{"formula": "SnS2", "sg": "No. 205", "xc": "PET-OMat-S+D3(BJ) (machine-learned potential)", "enthalpy of formation [eV/atom]": -0.35, "measured": "SnS2 (P-3m1): formation enthalpy -40 kcal/mol (298 K)"}
{"formula": "rock-salt LaTe", "xc": "DFT-r2SCAN", "enthalpy of formation [eV/atom]": -1.84, "measured": "formation enthalpy -279.2 kJ/mol (298 K, Knudsen effusion mass spectrometry)"}
{"formula": "YGa2AlN4", "sg": "No. 111", "xc": "WC", "enthalpy of formation [eV/atom]": -0.86}
{"formula": "AgInSn", "sg": "No. 156", "xc": "DFT-PBE", "enthalpy of formation [eV/atom]": 0.05}
{"formula": "Rb2Ge2Cl3I3", "sg": "No. 47", "xc": "rev-vdW-DF2", "enthalpy of formation [eV/atom]": -1.26}
{"formula": "MnGaAlTe4", "case": "nanosheet", "xc": "DFT-PBE", "enthalpy of formation [eV/atom]": -0.20}
{"formula": "HfZrTi4N6", "sg": "No. 12", "xc": "PET-OMat-S (machine-learned potential)", "enthalpy of formation [eV/atom]": -1.76}
{"formula": "CuSbF2Br2", "sg": "No. 99", "xc": "PBE+D3(BJ)", "enthalpy of formation [eV/atom]": -1.21}
{"formula": "ZnB4In", "sg": "Pmmm", "xc": "MACE-MPA-0 (machine-learned potential)", "remark": "doubtful: it relaxed to a cell whose proportions differ from the given one's by over 8%", "enthalpy of formation [eV/atom]": 0.47}
{"formula": "NiSi", "sg": "No. 225", "xc": "DFT-r2SCAN", "enthalpy of formation [eV/atom]": 0.12, "measured": "NiSi (Pnma): formation enthalpy -89.6 kJ/mol (298 K)"}
{"formula": "Y3Ga2Al3N8", "sg": "No. 6", "xc": "DFT (LDA)", "remark": "doubtful: it includes the strain energy of another functional's geometry", "enthalpy of formation [eV/atom]": -1.41}
{"formula": "Li2CdMnF7", "sg": "Imma", "xc": "PBE+U", "enthalpy of formation [eV/atom]": -2.73}
{"formula": "Li2TaOsO6", "sg": "No. 146", "xc": "DFT-PBEsol", "remark": "doubtful: it includes the strain energy of another functional's geometry", "enthalpy of formation [eV/atom]": -2.09}
{"formula": "In3GaN2As2", "sg": "No. 160", "xc": "DFT-PBE", "enthalpy of formation [eV/atom]": 0.11}
{"formula": "MgCdZnS3", "sg": "No. 156", "xc": "DFT (LDA)", "remark": "doubtful: it includes the strain energy of another functional's geometry", "enthalpy of formation [eV/atom]": -0.90}
{"formula": "Ti2CS2", "sg": "No. 139", "xc": "r2SCAN+rVV10", "enthalpy of formation [eV/atom]": -0.96}
{"formula": "monoclinic Li2MnO3", "xc": "PBE+U", "enthalpy of formation [eV/atom]": -2.20, "measured": "formation enthalpy -1230 kJ/mol (powder, quoted experimental value)"}
{"formula": "Ta2O5", "sg": "No. 25", "xc": "DFT (LDA)", "enthalpy of formation [eV/atom]": -3.25, "measured": "Ta2O5 (phase not stated): formation enthalpy -2100 kJ/mol, or -3.1 eV/atom (298 K)"}
{"formula": "TiMoS3Se", "sg": "No. 156", "xc": "SevenNet-0 (machine-learned potential)", "remark": "doubtful: it includes the strain energy of another functional's geometry", "enthalpy of formation [eV/atom]": -0.98}
{"formula": "Mg2GeZnO4", "sg": "No. 99", "xc": "DFT-PBE", "enthalpy of formation [eV/atom]": -1.83}
{"formula": "RhCuAl2", "sg": "No. 12", "xc": "DFT-PBE", "remark": "doubtful: it includes the strain energy of another functional's geometry", "enthalpy of formation [eV/atom]": -0.45}
{"formula": "SrCaRu2O6", "sg": "No. 38", "xc": "rev-vdW-DF2", "remark": "doubtful: it includes the strain energy of another functional's geometry", "enthalpy of formation [eV/atom]": -2.01}
{"formula": "TaWN", "sg": "P3m1", "xc": "LAK", "enthalpy of formation [eV/atom]": -0.28}
{"formula": "Sr2ZrTiO6", "sg": "No. 25", "xc": "DFT-PBE", "enthalpy of formation [eV/atom]": -3.20}
{"formula": "w-BN", "xc": "DFT-PBE", "enthalpy of formation [eV/atom]": -1.22, "measured": "formation enthalpy -263.2 kJ/mol, or -1.364 eV/atom (powder, 298.15 K, fluorine bomb calorimetry)"}
{"formula": "BaLaC12", "sg": "No. 123", "xc": "optB88-vdW", "remark": "doubtful: it includes the strain energy of another functional's geometry", "enthalpy of formation [eV/atom]": 1.50}
{"formula": "FeNbS4", "sg": "No. 187", "xc": "DFT-PBEsol", "remark": "doubtful: it includes the strain energy of another functional's geometry", "enthalpy of formation [eV/atom]": -0.71}
{"formula": "SbB2N3", "sg": "No. 194", "xc": "rev-vdW-DF2", "enthalpy of formation [eV/atom]": 1.30}
{"formula": "In6BP5As2", "sg": "No. 107", "xc": "LAK", "remark": "doubtful: it includes the strain energy of another functional's geometry", "enthalpy of formation [eV/atom]": 0.10}
{"formula": "NbN", "sg": "No. 186", "xc": "DFT-PBEsol", "remark": "doubtful: it includes the strain energy of another functional's geometry", "enthalpy of formation [eV/atom]": -0.91, "measured": "NbN (phase not stated): formation enthalpy -235.9 kJ/mol, or -1.222 eV/atom (298 K)"}
{"formula": "TiMoN2", "sg": "No. 25", "xc": "BLYP", "enthalpy of formation [eV/atom]": -0.99}
{"formula": "Hf3Co3GeSi2", "sg": "No. 189", "xc": "SevenNet-0 (machine-learned potential)", "enthalpy of formation [eV/atom]": -0.76}